Calculated properties

* Al2GeTe (#122): an optimally tuned hybrid (PBE-based, with a spin-orbit correction) calculated excess of the least direct gap over the band gap, by the optimally tuned hybrid 0.00 eV
* DyMn2SiC (#63): r2SCAN gain of a non-collinear order over the lowest collinear one 20.2 meV per magnetic atom, gain of a non-collinear order with the crystal held 26.6 meV per magnetic atom, gain of a non-coplanar order over the lowest flat or collinear one 0.0 meV per magnetic atom, gain of the lowest order found, collinear or not, over the try's own 20.2 meV per magnetic atom, angle between the nearest spins that lie on no one line 97 °, lead of the lowest order, collinear or not, over parallel spins 43 meV per magnetic atom
* CaMg8Cd4Zn3S16 (I-4m2): r2SCANh volume 23 Å³ per atom
* Gd3AlO6 (#36): r2SCAN shear modulus 65 GPa, Young's modulus 170 GPa
* LaMgNi2 (Pnma), (210) surface, no spin: r2SCAN surface energy 1.1 J/m²
* La4BiTe3 (#139): r2SCAN+rVV10 elongation of the equilibrium shape 1.01, flatness of the equilibrium shape 1, mean surface energy of the equilibrium shape 0.62 J/m², formation energy of a 5 nm particle -1.523 eV per atom, sphericity of the equilibrium shape 0.82
* CaBe8Cd7Sn16P32 (#81): r2SCANh energy of formation -0.2 eV per atom
* Hf15CdSi16 (#8): r2SCAN net moment 0.0 μB per atom
* Ba2DyBiO6 (#225): r2SCAN volume 16 Å³ per atom [experimental value: volume 15.81 Å³/atom (diffraction)]
* Ca3Pd2Zn2As4 (P-3m1): r2SCAN net moment 0.0 μB per atom
* FeCo4 (#166): r2SCAN volume 11 Å³ per atom
* beta-diniobium carbide, interstitial boron (B_i): r2SCAN binding energy of one added B atom 0.99 eV, volume that one added B atom takes up 4.1 Å³, change of the cell's net moment with one B atom added 0.00 μB
* Y2NiIr3 (#166): r2SCAN bulk modulus 192 GPa
* Ga2AlN3 (#36): G0W0@r2SCAN (with r2SCAN's spin-orbit coupling added) calculated least direct gap by G0W0 with spin-orbit coupling 4.46 eV, calculated excess of the least direct gap over the band gap by G0W0 with spin-orbit coupling 0.00 eV
* Bi16Ge16TcTe47 (P1): r2SCAN+rVV10 bulk modulus 23 GPa
* Ba2MgCl6 (#19): HSE06 calculated least direct gap 6.38 eV
* ScInS3 (#12): HSE06 calculated least direct gap 0.90 eV, calculated band gap with spin-orbit coupling 0.90 eV
* CaWO4 (I41/a): r2SCAN depth of the self-trapped electron's level 1.87 eV, electron self-trapping energy 0.82 eV, depth of the level of an electron self-trapped on W 1.87 eV
* Ca3BN3 (#123): r2SCAN+rVV10 net moment 0.0 μB per atom
* MnAl6 (#63): r2SCAN energy of the cheapest swap of two unlike atoms 1.29 eV
* Sc14Zr21N28S (#148), treated as non-magnetic: r2SCAN energy of formation -1.8 eV per atom
* half-Heusler MnPdSb (F-43m): r2SCAN net moment 1.4 μB per atom [experimental value: net moment 1.32 μB/atom]
* Rb3V5O14 (#157), neutral vacant oxygen site (Va_O): r2SCAN change of the net moment by a vacancy 2 μB
* RhIn3 (#136), face: (1 1 1): r2SCAN (remark: on (111)) potential of zero charge in r2SCAN -0.51 V, double layer's capacitance in r2SCAN 18.8 μF/cm²
* Ca3Lu4O9 (#146): r2SCAN+rVV10 energy of formation -3.6 eV per atom
* KHoS2 (#166): r2SCAN, without spin-orbit coupling, over all directions mean electron mass 0.56 electron masses
* kagome Fe3Sn2 (02-21): r2SCAN (remark: perhaps lowered by a distortion) surface energy 1.1 J/m²
* Au6InAl2 (#15): r2SCAN density 13.58 g/cm³, energy above competing phases 26 meV/atom, cohesive energy 3.60 eV/atom, states at Fermi level 0.28 per eV per atom
* Zr2NiP (P21/m), (100) surface, no spin: r2SCAN work function 4.0 eV
* YMn7O12 (#204), neutral vacant oxygen site (VO): r2SCAN change of the net moment by a vacancy 2 μB
* Cu2BeSnTe4 (I-4): HSE06 calculated least direct gap 0.96 eV, calculated band gap with spin-orbit coupling 0.51 eV
* Ba2Sn3O8 (#12): HSE06 with spin-orbit coupling where it matters, over all directions mean electron mass 0.38 electron masses